Computed values

Compound, Symmetry, System, Functional, Remark, Result, expt.
Co1 Cr1 Mn1 Rh1, #129, 1 + 1 superlattice, rSCAN, -, net magnetic moment 1.82 μB/atom, -
Ag1 Co3, #194, -, PBE, doubtful, density of states within about 0.4 eV of the Fermi level 1.142 states/eV per atom; spin polarisation near the Fermi level -74.13 %, -
SnBiSbS4, -, "sheet, two layers, parallel, S over Sb", PBE0@PBE, -, computed smallest direct gap 1.540 eV, -
Cu1 Li1 O6 Ta2, #155, 1 + 1 superlattice, r2SCAN, -, mean electron effective mass 0.64 m_e, -
N1 Ti1, -, -, PBE, doubtful: it includes the strain energy of another functional's geometry, formation energy -1.71 eV/atom, "formation enthalpy = -334 kJ/mol, or -1.73 eV/atom"
ZrN, P63/mmc, -, rev-vdW-DF2, -, volume 12.7 Å³/atom, ZrN (Fm-3m): volume = 11.99 Å³/atom (diffraction)
Sb1 Sc1 Se1 Te2, -, "free-standing 2D crystal, two layers, turned 180°, Se over a deeper Te", PBE+D3(BJ), -, binding energy of the two layers 0.387 J/m², -
Nb1 O4 V1, #65, 1 + 1 superlattice, PBEsol, -, net magnetic moment 0.30 μB/atom, -